DFT results

NiSi₂Zr (space group Pmn2₁) | DFT (PBE) | volume 14.5 Å³ per atom
cubic Ag₂O | DFT (PBE) | volume 18.6 Å³ per atom [experimental value: volume = 17.98 Å³/atom (diffraction)]
C₂HfSi (space group Cm) | r2SCAN+rVV10 | volume 12.8 Å³ per atom
ordered InSb₀.₇₅P₀.₂₅ (space group P4̄3m) | PET-MAD-S 1.6 (machine-learned potential) | volume 32.4 Å³ per atom